First-principles data

Sb2SSeTe (R3m), -0.75% biaxial strain in the (0001) plane | PBE+D3(BJ) | strain perpendicular to the (0001) plane: 0.830 %
Ru2N (R-3m) | DFT-LDA | DOS near E$_F$ (about ±0.2 eV): 0.966 states/eV per atom | average band velocity magnitude at E$_F$: 4.752 10⁵ m/s
tetragonal Ga$_3$PSb$_2$ (I-4m2), at the lattice parameters of In$_3$PSb$_2$ | RPBE | lowest optical phonon frequency at Γ (imaginary shown as negative): 56.44 1/cm
orthorhombic ZrGe$_3$O$_8$ (C222), -3% biaxial strain parallel to (100) | PET-OMat-S (machine-learned potential) | atomic volume: 11.4 A^3/atom
orthorhombic Cd3SSeTe (Imm2) | DFT (PBE) | a-axis lattice constant: 4.431 Å | b-axis lattice constant: 4.432 Å | unit cell dimension c: 18.65 Å | crystal density: 5.223 g/cc | nearest-neighbor distance averaged over all atoms: 2.673 Å | minimum distance from Te to its nearest neighbors: 2.826 Å
monoclinic TaW$_2$Mo (P2/m), -2% uniaxial deformation along [010] | DFT (PBEsol) | longest Mo–neighbour distance in the first coordination sphere: 2.776 Å | average transverse strain: 0.655 %
tetragonal NaCuO (P4/mmm) | DFT (PBE) | atomic volume: 14.7 A^3/atom; vs measured: NaCuO (I4/m): volume = 15.31 Å³/atom (diffraction)
BaBi$_2$Te$_4$, sheet, at the lattice parameters of PbBi$_2$Te$_4$ | r2SCAN meta-GGA | ionization potential (IP): 5.85 eV
cubic pyrochlore Cd$_2$Nb$_2$O$_7$ | DFT (PBE) (remark: doubtful: it includes the strain energy of another functional's geometry) | E$_{form}$: -2.12 eV atom⁻¹
cubic Al$_3$Zn (Pm-3m) | DFT (PBE) | DOS near E$_F$ (about ±0.2 eV): 0.364 states/eV per atom | average band velocity magnitude at E$_F$: 14.43 10⁵ m/s
monoclinic Cu$_2$In$_2$SeS$_3$ (C2) | r2SCAN meta-GGA (remark: doubtful: the gap is so narrow that the bands may be inverted) | hole effective mass (harmonic mean over directions): 0.250 m_e
orthorhombic TiCrSn (Pnma) | DFT (PBE) | a-axis lattice constant: 7.877 Å | b-axis lattice constant: 3.161 Å | unit cell dimension c: 8.303 Å
cubic MnAu (Pm-3m) | DFT-LDA (remark: not the ground state) | atomic volume: 15.1 A^3/atom
PtSn4 (Ccce) | DFT (PBEsol) | atomic volume: 23.3 A^3/atom; vs measured: volume = 23.39 Å³/atom (diffraction)
KLaTi2O6 (P4/mmm), +2.4% shear strain between [100] and [001] | TPSS | electron band mass: 0.61 m_e
YScO3 (P3m1) | HSE06 hybrid DFT | computed band-gap energy: 5.28 eV; vs measured: YScO3 (amorphous): band gap = 6.0 eV (film)